First-principles data

Compound & Method & Result & experiment \\
\hline
tetragonal diiron boride & DFT-r2SCAN & cell volume per atom 9.2 Å³ per atom & volume 9.24 Å³/atom (diffraction) \\
iridarsenite (iridium diarsenide) & DFT-PBEsol & ΔHf -0.49 eV per atom & - \\